Computed values

Si3Cr2C2N3 (R3m), at 16 GPa by r²SCAN+rVV10 -> theoretical electronic band gap 0.0 eV
ordered Ga$_{0.625}$Al$_{0.375}$Se$_{0.625}$S$_{0.375}$ (P3m1), under 3 GPa pressure by HSE12 -> theoretical electronic band gap 1.6 eV
Hf3Zr3GaBi2 (P-62m), +4.5% biaxial strain in the (11-20) plane by DFT-r2SCAN -> theoretical electronic band gap 0.0 eV
Rb$_2$WClI$_2$Br$_3$ (Fmm2), -0.5% uniaxial deformation along [100] by DFT-HSE06 (remark: doubtful) -> theoretical electronic band gap 0.2 eV
Pb2Hg2SSe3 (R3m) by DFT-HSE06 -> theoretical electronic band gap 0.8 eV
SrHOCl (P6$_3$mc) by mBJ -> theoretical electronic band gap 7.6 eV
tetragonal SmAg2Ge2 (I4/mmm, tetragonal), -2% (001) biaxial strain by mTASK -> theoretical electronic band gap 0.0 eV
InTiPt6 (P4/mmm), on the lattice of CaTiPt6 by DFT-r2SCAN -> theoretical electronic band gap 0.0 eV
Mn$_2$PtPdNi$_2$ (P4/mmm), under 2 GPa pressure by DFT-HSE06 -> theoretical electronic band gap 0.0 eV
chromium silicon telluride (R-3) by PBE0 -> theoretical electronic band gap 1.5 eV [expt.: band gap = 0.4 eV (layered rhombohedral R-3, single crystal, 300 K, UV-visible absorption)]
Pb$_2$CdSnSe$_4$ (R3m) by DFT-HSE06 -> theoretical electronic band gap 0.7 eV
WCr$_2$PtN (P4/mmm) by SCAN -> theoretical electronic band gap 0.0 eV
FeCo$_3$Pt$_3$ (Cm) by HISS -> theoretical electronic band gap 0.0 eV
ordered PtTaS$_{0.5}$Se$_{3.5}$ (P3m1) by OFR2 -> theoretical electronic band gap 0.0 eV
GeAsSe (Pnna), +1.5% uniaxial strain along [100] by HSE06+D3(BJ) -> theoretical electronic band gap 2.3 eV
TaCo2 (Fd-3m), at 3 GPa by rev-vdW-DF2 -> theoretical electronic band gap 0.0 eV
BrI (P6$_3$/mmc) by DFT (LDA) -> theoretical electronic band gap 0.0 eV
RaMoF6 (R-3m), +1% biaxial strain in the (11-20) plane by mBEEF -> theoretical electronic band gap 0.7 eV
LaMn2In2B (P4/mmm), on the lattice of LaRu2In2B by DFT (LDA) -> theoretical electronic band gap 0.0 eV
LaPdInGa$_2$ (Imm2), +3% equibiaxial strain in (100) by vdW-DF-C09 -> theoretical electronic band gap 0.0 eV
CuPtNi$_2$Al$_2$ (Amm2) by DFT-HSE06 -> theoretical electronic band gap 0.0 eV
Pu$_2$Rh$_2$In (P4/mbm) by DFT-HSE06 -> theoretical electronic band gap 0.0 eV
Ba$_2$BiBr (R-3m), -3% equibiaxial strain in (0001) by DD-RSH-CAM -> theoretical electronic band gap 1.4 eV
OsAl2B2 (P4/mbm), on the lattice of FeAl2B2 by DFT-HSE06 -> theoretical electronic band gap 0.0 eV